Calculated properties

Ti2Pd3 in C2/m, Mg substituting for Pd (next to 7 Pd and 5 Ti), 1 in 18 / PBEsol / unit-cell edge length a: 4.713 Å / lattice parameter b: 14.14 Å / c-axis lattice parameter: 4.552 Å / mean dopant–neighbour distance over the 12 closest atoms: 2.801 Å / ΔV_atom/V_atom: 0.651 %
tetragonal YRuGa5 in P4/mmm, substitutional Ag impurity at the Ru site (Ag_Ru), 1 in 4 / r2SCAN / unit-cell edge length a: 4.321 Å / c-axis lattice parameter: 6.848 Å / mean dopant–neighbour distance over the 8 closest atoms: 2.615 Å / ΔV_atom/V_atom: 1.433 %
tetragonal LaIrPdAs2 in P4/nmm, substitutional Pb impurity at the As site (Pb_As) (5-fold site), 1 in 16 / r2SCAN / unit-cell edge length a: 4.447 Å / c-axis lattice parameter: 9.876 Å / mean dopant–neighbour distance over the 5 closest atoms: 2.785 Å / ΔV_atom/V_atom: 1.485 %
trigonal Hf4S4SeTe3 in P3m1, substitutional La impurity at the Hf site (La_Hf) (next to 3 S and 3 Se), 1 in 12 / r²SCAN+D3(BJ) / unit-cell edge length a: 3.798 Å / c-axis lattice parameter: 24.84 Å / mean dopant–neighbour distance over the 6 closest atoms: 2.921 Å / ΔV_atom/V_atom: 0.932 %
cubic YIn7 in Fm-3m / r2SCAN / unit-cell edge length a: 9.362 Å
monazite-type CaSeO4 in P21/c / HSE06 / unit-cell edge length a: 6.748 Å / lattice parameter b: 7.139 Å / c-axis lattice parameter: 8.340 Å / conventional unit cell angle β: 127.2 deg; vs expt.: b = 7.05 Å (powder diffraction, on the paper's own axes)
tetragonal In6PAs3Sb2 in P-4m2, substitutional Zn impurity at the In site (Zn_In) (next to 4 As), 1 in 12 / r2SCAN / unit-cell edge length a: 4.354 Å / c-axis lattice parameter: 18.68 Å / mean dopant–neighbour distance over the 4 closest atoms: 2.494 Å / ΔV_atom/V_atom: -2.147 %
Cd6S5Se in Pmmm, I substituting for S (site 3 of 3), 1 in 20 / r2SCAN / unit-cell edge length a: 3.909 Å / lattice parameter b: 5.532 Å / c-axis lattice parameter: 11.73 Å / mean dopant–neighbour distance over the 6 closest atoms: 3.011 Å / ΔV_atom/V_atom: 1.983 %
YRh4Si2 in P42/mnm, In substituting for Si, 1 in 8 / r2SCAN / unit-cell edge length a: 7.634 Å / c-axis lattice parameter: 3.783 Å / mean dopant–neighbour distance over the 6 closest atoms: 2.608 Å / ΔV_atom/V_atom: 2.418 %
rhombohedral ordered GaSe0.5S0.5 in R3m / r²SCAN+D3(BJ) / unit-cell edge length a: 3.667 Å / c-axis lattice parameter: 23.63 Å / ρ_calc: 4.535 g/cc / mean nearest-neighbour distance: 2.392 Å / mean spacing of neighbouring layers: 7.876 Å
spinel Mg2GeO4, substitutional P impurity at the O site (P_O), 1 in 32 / r2SCAN / unit-cell edge length a: 8.339 Å / average distance from the impurity site to its closest neighbour: 2.116 Å / ΔV_atom/V_atom: 3.314 %
orthorhombic ordered SrSi0.25Ge0.75 in Pmm2, substitutional Al impurity at the Ge site (Al_Ge) (site 1 of 3), 1 in 12 / r2SCAN / unit-cell edge length a: 4.166 Å / lattice parameter b: 4.841 Å / c-axis lattice parameter: 11.40 Å / mean dopant–neighbour distance over the 2 closest atoms: 2.606 Å / ΔV_atom/V_atom: 0.828 %
BaZn3P3 in Pm-3n / r2SCAN / unit-cell edge length a: 6.693 Å
monoclinic RbTl2InBr4 in P2/m / PBEsol / unit-cell edge length a: 8.088 Å / lattice parameter b: 4.677 Å / c-axis lattice parameter: 8.098 Å
rhombohedral Ti2InS in R-3m, substitutional Zr impurity at the Ti site (Zr_Ti), 1 in 14 / r2SCAN / unit-cell edge length a: 3.420 Å / c-axis lattice parameter: 21.33 Å / mean dopant–neighbour distance over the 3 closest atoms: 2.521 Å / ΔV_atom/V_atom: 1.300 %
tetragonal NbW6Mo in P4/mmm, substitutional Sc impurity at the Nb site (Sc_Nb), 1 in 4 / r2SCAN / unit-cell edge length a: 4.498 Å / c-axis lattice parameter: 6.369 Å / mean dopant–neighbour distance over the 8 closest atoms: 2.792 Å / ΔV_atom/V_atom: 0.113 %
orthorhombic Sr2AgCu3Sb4 in C222, substitutional Eu impurity at the Sr site (Eu_Sr), 1 in 6 / PBEsol / unit-cell edge length a: 6.443 Å / lattice parameter b: 6.451 Å / c-axis lattice parameter: 10.80 Å / mean dopant–neighbour distance over the 16 closest atoms: 3.486 Å / ΔV_atom/V_atom: -0.493 %
hexagonal MgAg6Bi in P-6m2 / r2SCAN / unit-cell edge length a: 6.081 Å / c-axis lattice parameter: 4.794 Å
Zr12PS19Te4, nanosheet / r2SCAN / unit-cell edge length a: 12.94 Å / lattice parameter b: 22.41 Å / z_max − z_min of the atomic positions: 3.409 Å
tetragonal Ti6Ga2C in P4/mmm, substitutional Ta impurity at the Ti site (Ta_Ti) (12-fold site), 1 in 24 / r2SCAN / unit-cell edge length a: 4.129 Å / c-axis lattice parameter: 7.982 Å / mean dopant–neighbour distance over the 12 closest atoms: 2.862 Å / ΔV_atom/V_atom: 0.144 %
ZrCu4Al8 in C2/m, Ga substituting for Al (12-fold site), 1 in 16 / r2SCAN / unit-cell edge length a: 10.02 Å / lattice parameter b: 8.607 Å / c-axis lattice parameter: 5.044 Å / mean dopant–neighbour distance over the 12 closest atoms: 2.732 Å / ΔV_atom/V_atom: 0.009 %
orthorhombic Cu2FeSiSe4 in Fmm2 / r2SCAN (remark: not the ground state) / unit-cell edge length a: 7.864 Å / lattice parameter b: 7.868 Å / c-axis lattice parameter: 10.89 Å / ρ_calc: 5.194 g/cc / mean nearest-neighbour distance: 2.352 Å / mean Fe–neighbor distance (4 nearest neighbors): 2.462 Å
orthorhombic Li2FeBr4 in Cmmm, substitutional In impurity at the Fe site (In_Fe), 1 in 4 / r2SCAN / unit-cell edge length a: 7.742 Å / lattice parameter b: 11.13 Å / c-axis lattice parameter: 3.849 Å / mean dopant–neighbour distance over the 6 closest atoms: 2.755 Å / ΔV_atom/V_atom: 1.816 %
monoclinic Zr2VTe6 in C2/m / rVV10 / unit-cell edge length a: 15.05 Å / lattice parameter b: 3.929 Å / c-axis lattice parameter: 9.565 Å / ρ_calc: 6.166 g/cc / mean nearest-neighbour distance: 2.854 Å / conventional unit cell angle β: 107.9 deg